LiCuZnIn2Te5 (P1)
functional: r2SCAN+rVV10
remark: the crystal is unstable
energy release (−ΔE) on reactive uptake of O2: 5.15 eV per molecule

Mn2O3 (C2/c)
functional: r2SCAN+U
maximum magnetic moment on an individual atom: 3.35 Bohr magnetons
volume magnetization μ_0M: 0.00 T
FM stabilisation energy against the most favourable competing order: -30 meV per magnetic atom
measured: Mn2O3 (Pbca): ordered moment 3.3 μB (for Mn, 2 K, neutron powder diffraction)

Fe3OF7 (P2/m)
functional: r2SCAN+U
crystallographic density D_x: 3.78 g/cc
formation energy ΔE_cp relative to the most competing phases: 29 meV per atom

Sb3Te5 (P-3m1)
functional: r2SCAN+rVV10
cell volume per atom: 33 Å³/atom

Ca2LaGaS5 (Pnma)
functional: r²SCAN
crystallographic density D_x: 3.58 g/cc
formation energy ΔE_cp relative to the most competing phases: 76 meV per atom
energy of cohesion: 4.82 eV/atom

Mg2MnAl2V3O2(PO4)4(OH)F (Pm)
functional: r2SCAN+U
computed band-gap energy: 0.9 eV

HfFe9Ge4Si2Bi (R3m)
functional: r²SCAN
formation energy: -0.1 eV/atom

hexagonal FeNiGe
functional: r²SCAN
crystallographic density D_x: 8.54 g/cc
formation energy ΔE_cp relative to the most competing phases: 52 meV per atom
energy of cohesion: 4.53 eV/atom
N(E_F): 0.47 per eV per atom

Hf2NbCrC4 (R-3m), double counting: fixed, bands: r2scan, kelvin: 600
functional: r2SCAN+DMFT at 600 K with a fixed double counting
proportion of states on the magnetic ions at the poorer edge of the DMFT band gap, defined as 0 if the gap is absent or set by a broad band: 0.00 %

CoNb8N9 (P-6m2)
functional: GGA-PBEsol
maximum magnetic moment on an individual atom: 1.07 Bohr magnetons
volume magnetization μ_0M: 0.00 T
abs(P(E_F)): 0.00 %
FM stabilisation energy against the most favourable competing order: -7 meV per magnetic atom

VN (P63/mmc)
functional: r²SCAN
crystallographic density D_x: 6.37 g/cc
formation energy ΔE_cp relative to the most competing phases: 40 meV per atom
energy of cohesion: 6.04 eV/atom
N(E_F): 0.24 per eV per atom
measured: VN (Fm-3m): density 6.13 g/cm³ (298 K); VN (cubic, Fm-3m): cohesive energy 6.24 eV per atom (atomization enthalpy at 298 K, thermochemical cycle)

NiAs2O6 (P42/mnm)
functional: r2SCAN+U
modulus of rigidity (G): 113 GPa
modulus of elasticity in tension: 289 GPa